We ran AM05 on strontium hafnate (space group Imma, #74) (uniaxially strained by -1% along [100]) and found that its V/N is 13.5 A^3/atom. When Mo2CoPtSi2 (space group R-3m, #166) is calculated with PBE (remark: doubtful: it includes the strain energy of another functional's geometry), the formation enthalpy is 0.18 eV atom⁻¹. When NiSi (Pnma) is measured, the volume is 12.15 Å³/atom (diffraction). We ran RPBE on nickel monosilicide (space group P4/mmm, #123) and found that its V/N is 11.7 A^3/atom. We ran r²SCAN on NbMo2CN2 (space group P3m1, #156) (strained +4.5% in shear between [0001] and [11-20]) and found that its DOS within ~0.2 eV of EF is 0.311 states/eV per atom. When CuGa2 (P4/mmm) is measured, the volume is 15.59 Å³/atom (diffraction). When theta-CuGa2 is calculated with PBE+D3(BJ), the V/N is 15.2 A^3/atom. Experimentally, Cu3NbS4 (P-43m) has a = 5.5 Å (294 K, diffraction). We ran PBEsol on sulvanite-type copper niobium sulfide and found that its a-axis lattice constant is 5.413 angstrom, its density is 4.311 g/cm3 and its average distance from each atom to its closest neighbor is 2.315 angstrom. When PbHgSe2 (space group P-6m2, #187) is calculated with r2SCAN+rVV10, the V/N is 35.4 A^3/atom. When YPt3B (space group R-3m, #166) is calculated with PET-OMat-S (machine-learned potential), the formation enthalpy is -0.77 eV atom⁻¹. When KSbP2 (space group Fd-3m) is calculated with PBEsol, the frequency of the lowest Γ-point optical mode (negative values denote imaginary frequencies) is -145.0 cm^-1. We ran PBEsol on InAl3O6 (space group R32) (+1% biaxial strain in the (0001) plane) and found that its V/N is 9.6 A^3/atom. We ran PET-OMat-S (machine-learned potential) on BaPbSn2O6 (space group Fm-3m, #225) and found that its V/N is 14.4 A^3/atom. When Mo2SSe3 (space group Pmn21) is calculated with GFN1-xTB (tight binding) (remark: doubtful: it relaxed to a cell whose proportions differ from the given one's by over 8%), the V/N is 19.6 A^3/atom. We ran PET-OMat-S (machine-learned potential) on Cd3ZnHgSeTe4 (space group C222, #21) and found that its V/N is 33.7 A^3/atom. When a 2D slab of HfZrS4 (+2.4% uniaxial strain along the shortest lattice vector) is calculated with PBEsol, the frequency of the lowest Γ-point optical mode (negative values denote imaginary frequencies) is 57.28 cm^-1. When Sr4AlGa3Si4H4 (space group P3m1, #156) is calculated with r²SCAN (remark: without LO-TO splitting), the ω_max(Γ) is 1305 cm^-1. We ran PET-OMAD-S (machine-learned potential) on NbTaSi4 (space group F222, #22) and found that its bulk elastic modulus is 169 GPa.